At the r2SCAN level, Ca2Hf3Ta2O13 in P1, triclinic shows a V/N of 11.5 Å³ per atom.

At the r2SCAN level, Sr2PtHfO6 in I4/m, tetragonal shows a V/N of 12.9 Å³ per atom.

Experiment gives ReO3 (Pm-3m) a volume of 13.02 Å³/atom (diffraction). At the PBE level, ReO3 in Pnma shows a V/N of 12.4 Å³ per atom.

According to r2SCAN+rVV10, Ta4NbC3Sb in P-3m1, trigonal has a V/N of 14.7 Å³ per atom.

According to PBE, V3B2C2 in R-3m, rhombohedral has a V/N of 8.5 Å³ per atom.

According to r2SCAN, AgLaTi2O6 in R32, rhombohedral has a V/N of 11.7 Å³ per atom.

At the r2SCAN level, YAsS in P4/nmm, tetragonal shows a V/N of 20.7 Å³ per atom.

According to r2SCAN+rVV10, ReNBr3 in P-1, triclinic has a V/N of 26.7 Å³ per atom.

At the HSE06+D3 level, TlPt2Se3 in P-3m1 shows a V/N of 21.3 Å³ per atom.

In the lab, TbBS3 (Pna21) shows a volume of 19.09 Å³/atom (298 K, diffraction). At the PBE level, TbBS3 in Pna21, orthorhombic shows a V/N of 19.5 Å³ per atom.

In the lab, BiSI (Pnma) shows a volume of 29.62 Å³/atom (diffraction). At the rev-vdW-DF2 level, BiSI in P3m1, trigonal shows a V/N of 32.7 Å³ per atom.

According to r2SCAN, Ta3Ir13P2 in P4/mmm has a V/N of 14.7 Å³ per atom.

According to r2SCAN, Ca4U2O9 in P3c1 has a V/N of 14.8 Å³ per atom.

According to r2SCAN+U+rVV10, LiTiCl3 in Fddd has a V/N of 20.7 Å³ per atom.

At the r2SCAN level, YCuTe2 in Pnma, orthorhombic shows a V/N of 28.4 Å³ per atom.

In experiments on CsH (Fm-3m), the volume is 32.40 Å³/atom (diffraction). According to r2SCAN+rVV10, CsH in Pm-3m has a V/N of 37.7 Å³ per atom.

At the r2SCAN level, CaMgB4O8 in C2, monoclinic shows a V/N of 10.3 Å³ per atom.

At the r2SCAN+U level, LiMn3O2(BO3) in Pm, monoclinic shows a V/N of 12.0 Å³ per atom.

According to r2SCAN, K2Ti2O5 in P4/nmm has a V/N of 15.4 Å³ per atom.

At the r2SCAN level, K2FeIO6 in P-3m1, trigonal shows a V/N of 12.6 Å³ per atom.

According to PBE, Cs5HoTe4 in I41/amd, tetragonal has a V/N of 61.2 Å³ per atom.

According to r2SCAN, CsV2Se2F in P4/mmm has a V/N of 23.1 Å³ per atom.

At the r2SCANh level, SrBi2Al2O7 in I4/mmm, tetragonal shows a V/N of 11.6 Å³ per atom.

According to r2SCAN+rVV10, Sc3RhO6 in R3, rhombohedral has a V/N of 11.3 Å³ per atom.